Calculated properties

CdZn2Mg3S3Se3 (P31m) by PET-OMAD-S (machine-learned potential) => volume 23 Å³/atom
GaLiC (F-43m) by r2SCAN => volume 10 Å³/atom
ordered ZrS1.5Se0.5 (P-3m1) by GFN1-xTB (tight binding) (remark: doubtful: it relaxed to a cell whose proportions differ from the given one's by over 8%) => volume 22 Å³/atom
CsNiCl3-type CdCsBr3 by PBE => volume 38 Å³/atom; vs experimental value: CdCsBr3 (P63mc): volume 34.87 Å³/atom (293 K, diffraction)
L12 Ag3Au by PBEsol => bulk modulus B0 133 GPa
CuCrO2 (C2/m) by PBEsol => maximum local spin moment 2.551 Bohr magnetons; vs experimental value: CuCrO2 (R-3m): ordered moment 2.8 μB (for Cr, give or take 0.2, the largest moment of an elliptical helix, at 5 K, by neutron diffraction, on a single crystal)
CdZnIn4O8 (F-43m), +1.5% uniaxial strain along [001] by r2SCAN => effective mass of electrons 0.20 m0
SnTiCa2O6 (I4/m) by PBEsol (remark: without LO-TO splitting) => highest phonon wavenumber at q = 0 (without LO–TO splitting) 797 cm⁻¹
PdCo3 (Imm2), spin polarisation off by PBE => lattice parameter a 2.579 angstrom, lattice constant b 8.278 angstrom, lattice parameter c 4.397 angstrom, mass per unit volume 10.02 g/cc, average nearest-neighbor distance ⟨dNN⟩ 2.492 angstrom
NbW3Si8 (Cmmm) by r2SCAN => theoretical electronic band gap 0.0 eV
Al2GaScN4 (P-42m), under +2.25% shear between [001] and [100] by PBEsol => E(ε) − E(0) 2.010 meV per atom, σ_shear 2.467 GPa
Al2Cd (P-3m1) by LDA => volume 18 Å³/atom
Hf3SnO8 (Pmmm) by PET-OMAD-S (machine-learned potential) => volume 11 Å³/atom
hexagonal-diamond Ge (P6_3/mmc), uniaxial [11-20] strain of +0.8% by AM05 => volume 23 Å³/atom; vs experimental value: unstrained Ge (Fd-3m): volume 22.64 Å³/atom (298 K, diffraction)
Ga2Ti2CeSb (P4mm), at 2 GPa by PBE => volume 21 Å³/atom
ReMoN2O2 (Pc) by CHGNet 0.3.0 (machine-learned potential) => lowest optical-branch frequency at the BZ center (negative for an imaginary mode) 82.32 cm⁻¹